Computed values

According to DFT-PBEsol, BaCa₄Te₅ (I4/mmm) (in the Ca₄PbTe₅ lattice) (remark: doubtful) has a mean electronic relative permittivity of 7.082 and a long-wavelength refractive index (mean over directions) of 2.661.

At the HISS level, half-Heusler CuMgSb shows a lowest optical phonon at the zone centre (negative if imaginary) of 164.9 cm⁻¹.

At the PET-OMat-S (machine-learned potential) level, GaAl2NAs2 (Cm) shows a volume of 19.3 Å³/atom.

According to PET-OMat-S (machine-learned potential), PbSi₄C₅ (Imm2) has a volume of 11.8 Å³/atom.

At the DD-PBE0 level, GaIn₂YN₄ (Pmm2) shows a calculated smallest direct gap of 1.774 eV.

According to PET-MAD-S 1.6 (machine-learned potential), MgCd2WO6 (R3) (+4.5% shear strain between [0001] and [11-20]) has an energy relative to the unstrained cell of 4.890 meV/atom and a shear stress of 3.015 GPa.

At the DFT-PBEsol level, KCsTe (F4̄3m) shows a bulk modulus of 13 GPa.

According to DFT (LDA), Ga₃AgSc₂ (P3m1) (remark: doubtful: it includes the strain energy of another functional's geometry) has a formation energy of -0.58 eV/atom.

According to DFT (r2SCAN), Zn₂NiAg (P4/mmm) has a density of 9.128 g/cm³, a mean distance to the nearest neighbour of 2.634 Å, a lattice constant a of 3.919 Å, a lattice constant c of 3.522 Å and a mean distance from the Ag site to its 8 nearest neighbours of 2.634 Å.

According to DFT (LDA), InN (F-43m) (+2.4% uniaxial strain along [111], other dimensions held) has an energy relative to the unstrained cell of 6.567 meV/atom and a uniaxial stress, positive in tension of 6.026 GPa.

At the SCAN level, VTlBa₂O₆ (Fm3̄m) shows a formation energy of -2.46 eV/atom.

According to hybrid DFT (HSE06), Bi₂S₃ (C2/m) has a calculated smallest direct gap of 1.284 eV. In the lab, Bi2S3 (Pnma) shows a smallest direct gap of 1.7 eV (electrodeposited film).

According to vdW-DF3-opt1, Na₂RbAs (Fm3̄m) has an elastic constant C44 of 11.03 GPa, a Poisson's ratio (Hill average) of 0.272, a longitudinal speed of sound in a polycrystal of 3.438 km/s, a transverse speed of sound in a polycrystal of 1.926 km/s and an elastic Debye temperature of 215.8 K.

According to Stillinger-Weber (force field), Zn₃Cd₃S₂Te₄ (P3m1) (+2.25% shear deformation between [11̄00] and [0001]) has a lowest optical phonon at the zone centre (negative if imaginary) of 30.38 cm⁻¹.

At the MACE-MPA-0 (machine-learned potential) level, AlGa₂InSb₄ (Amm2) shows a lowest optical phonon at the zone centre (negative if imaginary) of 41.51 cm⁻¹.

According to PET-MAD-S 1.6 (machine-learned potential), Ga₃InAs₃N (Pm) (uniaxial [001] strain of +3.6%) has a volume of 21.1 Å³/atom.

At the AM05 level, ZnBe₃Se₄ (P4̄3m) shows a volume of 18.4 Å³/atom.

At the DFT (LDA) level, TiPtSSe3 (P3m1) shows a volume of 19.6 Å³/atom.

According to DFT (LDA), Cd2ZnS2Te (I-4m2) has a volume of 24.5 Å³/atom.

According to DFT-PBEsol, AlGa₃P₄ (Pm) has a static dielectric constant of 11.9.

At the DFT (r2SCAN) level, Lu₂SiO₅ (I4₁/amd) shows a lowest optical phonon at the zone centre (negative if imaginary) of 46.17 cm⁻¹, a mean lattice thermal conductivity at 300 K of 7.034 W/(m K), a lattice thermal conductivity across the c axis at 300 K of 8.085 W/(m K) and a mean lattice thermal conductivity at 300 K with a single isotope of each element of 7.042 W/(m K). Measurements on Lu2SiO5 (monoclinic C, C2/c) find a thermal conductivity of 5.3 W/(m K) (single crystal).

At the DFT (LDA) level, ZnRb₂GeSe₄ (I4̄2m) (-2% (100) biaxial strain) shows a volume of 25.2 Å³/atom.

At the hybrid DFT (HSE06) level, Sr₂NCl (R3̄m) shows a calculated band gap of 2.93 eV.

At the DFT-PBEsol level, PtLi₂O₃ (C2/m) (P = 15 GPa) shows a volume of 8.3 Å³/atom.

At the DFT (r2SCAN) level, CuZrBa (P4/nmm) (remark: doubtful: two programs disagree under PBEsol) shows a lattice constant c of 7.365 Å.

According to PET-OMAD-S (machine-learned potential), B2 AgY has a shear modulus (Hill average) of 27.65 GPa, a Young's modulus (Hill average) of 73.01 GPa, an elastic constant C11 of 92.88 GPa, an elastic constant C12 of 55.19 GPa, an elastic constant C44 of 35.74 GPa and a Poisson's ratio (Hill average) of 0.320. Measurements on it find a C11 of 102.4 GPa (300 K, experiment quoted from Morris et al. 2004), a C12 of 54 GPa (300 K, experiment quoted from Morris et al. 2004) and a C44 of 37.2 GPa (300 K, experiment quoted from Morris et al. 2004).

At the r2SCAN+rVV10 level, InAlAu₄Sc₆ (I4/mmm) shows a volume of 19.7 Å³/atom.

At the LDA (VWN)+SOC level, 1T-PtSe₂ (+1.5% shear deformation between [112̄0] and [0001]) shows a density of states within about 0.2 eV of the Fermi level of 0.245 states/eV per atom and a mean Fermi velocity of 3.666 10⁵ m/s.

At the DFT (LDA) level, Sn₈AuAg (C222) shows a calculated band gap of 0.00 eV.

At the hybrid DFT (HSE06) level, Ga₃AgBa (I4mm) (+1.6% (001) biaxial strain) shows a calculated band gap of 0.00 eV.

At the AFQMC level, AgNaC₂ (P6̄m2) shows a cohesive energy of 4.363 eV/atom.

According to DFT (r2SCAN), TiAu4 (I4/m) (+0.75% uniaxial strain along [100]) has a volume of 17.0 Å³/atom.